Computed values

HSE06 gives MgCdS2 (space group P-4m2) (on the lattice of MgCdSe2) a theoretical E_g (direct) of 2.645 eV, a Voigt–Reuss–Hill shear modulus of 21.05 GPa, a VRH-averaged elastic modulus E of 51.51 GPa, an elastic stiffness c11 of 63.73 GPa, an elastic stiffness c12 of 8.45 GPa and an elastic stiffness c13 of 21.68 GPa. HSEsol gives YTaN2O (space group P2_1/c) a theoretical E_g (direct) of 2.919 eV. As measured, YTaN2O (alloy, Pnma) has a band gap of 2.1 eV (diffuse reflectance).